Task: estimate the GGA-PBEsol result for ZnTe (space group P63mc) (initial space group P63mc, form 2).
Answer: energy relative to the P63mc (form 1) structure 1.26 meV/atom

Q: What does PBE+U give for MnLa4LiO8 (space group Cmmm)?
A: The net moment is 0.00 μB per atom.

When unstrained La2O3 (P-3m1) is measured, the band gap is 6.0 eV.
Q: What does PBE0@PBE give for hexagonal La2O3 (space group P-3m1) (-2% biaxial strain parallel to (0001)) (remark: doubtful: the step to a band edge, which was taken from another method's bands, may not hold here)?
A: The computed band gap is 6.49 eV.

Task: estimate the GGA-PBEsol result for an isolated sheet of ReMoTe4.
Answer: density of states within about 0.2 eV of the Fermi level 0.364 states/eV per atom

Q: What does PET-OMAD-S (machine-learned potential) give for W2NbGe2Si4 (space group C2/m)?
A: The bulk modulus is 186 GPa.

Task: estimate the vdW-DF-cx result for AgPdCs2F6 (space group Fm-3m).
Answer: density of states within about 0.2 eV of the Fermi level 0.397 states/eV per atom

Q: What does SevenNet-0 (machine-learned potential) give for Ni2PtFe (space group Pmm2) (-1.5% biaxial strain parallel to (001))?
A: The energy relative to the unstrained cell is 2.966 meV/atom and the mean in-plane stress, positive in tension is -2.711 GPa.

Task: estimate the GW (G0W0 from PBE) result for AlGa2As3 (space group P3m1) (+0.8% biaxial strain parallel to (0001)).
Answer: computed band gap 1.03 eV

Q: What does PET-OMat-S (machine-learned potential) give for Co4V3TiSi4 (space group Pm)?
A: The bulk modulus is 195 GPa.

Measurements on MnO (Fm-3m) find an ordered moment of 5 μB (for Mn, neutron diffraction).
Task: estimate the GGA-PBEsol result for MnO (space group I-4m2).
Answer: largest spin moment on one atom 4.027 μB

Task: estimate the GW (G0W0 from PBE) result for Sn2S3Se (space group P3m1) (+2% biaxial strain in the (0001) plane, other dimensions held).
Answer: computed smallest direct gap 1.667 eV

Task: estimate the PET-OMat-S (machine-learned potential) result for FeCoNi2Si8 (space group P4mm).
Answer: shear modulus (Hill average) 50.10 GPa, Young's modulus (Hill average) 134.7 GPa, elastic constant C11 218.9 GPa, elastic constant C12 94.47 GPa, elastic constant C13 121.6 GPa and elastic constant C33 188.6 GPa

Q: What does revPBE give for Y3BiO4Se2 (space group Amm2) (+1% biaxial strain in the (010) plane) (remark: doubtful: the k-points may have missed a band edge, or a crossing of bands)?
A: The hole mass (harmonic mean over directions) is 0.718 m_e.

Q: What does MACE-MPA-0 (machine-learned potential) give for ZnMgO2 (space group P4/mmm) (remark: without LO-TO splitting)?
A: The top optical phonon is 460 cm⁻¹.

Q: What does WC give for CaCdAsI (space group Pmm2) (at 1 GPa)?
A: The computed band gap is 1.00 eV.

Q: What does RPBE give for ScAlO3 (space group R3c)?
A: The elastic Debye temperature is 765.4 K.

Q: What does rSCAN give for an isolated sheet of GaSbSe2Te (in-plane ε_xx = ε_yy = +3%)?
A: The energy relative to the unstrained cell is 14.60 meV/atom and the mean in-plane stress, positive in tension is 2.675 N/m.

Task: estimate the SevenNet-l3i5+D3(BJ) (machine-learned potential) result for wurtzite ZnO (under +3.6% shear between [0001] and [11-20]).
Answer: energy relative to the unstrained cell 1.693 meV/atom and shear stress 1.241 GPa

Q: What does GGA-PBEsol give for Sc2SiO5 (space group Cmc21)?
A: The volume is 11.3 Å³ per atom.

Task: estimate the LDA result for BrF3 (space group Cmc21).
Answer: hole mass (harmonic mean over directions) 1.867 m_e

Task: estimate the LDA result for SnGeSi14 (space group P-4m2).
Answer: mean electron mass 0.27 electron masses

Task: estimate the LDA result for SnC (space group P3m1).
Answer: computed smallest direct gap 0.763 eV

Task: estimate the PET-OMat-S (machine-learned potential) result for NbMoCN (space group P4/mmm).
Answer: shear modulus (Hill average) 118.8 GPa, Young's modulus (Hill average) 315.0 GPa, elastic constant C11 488.6 GPa, elastic constant C12 299.6 GPa, elastic constant C13 139.9 GPa and elastic constant C33 581.8 GPa

Task: estimate the GGA-PBE result for an isolated sheet of ZrSe2.
Answer: ionization potential 5.62 eV

Q: What does LDA give for 1T-TiSe2 (-1% biaxial strain parallel to (0001))?
A: The mean Fermi velocity is 4.687 10⁵ m/s, the energy relative to the unstrained cell is 2.280 meV/atom and the mean in-plane stress, positive in tension is -1.490 GPa.

Q: What does PET-MAD-S 1.6 (machine-learned potential) give for GaInTe2 (space group I222) (-4.5% biaxial strain parallel to (001))?
A: The volume is 29.5 Å³ per atom.

Experiment gives unstrained GaS (3-layer polytype, R-3m) a = 3.605, c = 23.45 Å (powder X-ray diffraction). Experiment gives unstrained GaS (P63/mmc) a density of 3.86 g/cm³ (298 K).
Task: estimate the PBE+D3(BJ) result for GaS (space group R-3m) (+1.2% biaxial strain in the (0001) plane).
Answer: lattice constant a 3.660 Å, lattice constant c 22.92 Å, density 3.814 g/cm³, mean distance to the nearest neighbour 2.369 Å, shortest distance from Ga to its first shell of neighbours 2.369 Å and longest distance from Ga to its first shell of neighbours 2.450 Å

Task: estimate the r²SCAN result for Fe8TaW3 (space group P3m1) (remark: doubtful: it includes the strain energy of another functional's geometry).
Answer: energy of formation 0.12 eV per atom

Q: What does GGA-PBE give for Al3MnBC2 (space group P63/mmc)?
A: The volume is 11.4 Å³ per atom.

Q: What does PET-OMat-S (machine-learned potential) give for ZrGeH2 (space group Pmm2) (remark: doubtful: it relaxed to a cell whose proportions differ from the given one's by over 8%; without LO-TO splitting)?
A: The top optical phonon is 1471 cm⁻¹.

Task: estimate the PET-OMAD-S (machine-learned potential) result for AlZn3PAs2 (space group P-6m2) (remark: without LO-TO splitting).
Answer: top optical phonon 391 cm⁻¹

Q: What does rev-vdW-DF2 give for PbGeS2 (space group Pmc21)?
A: The mean electron mass is 0.33 electron masses.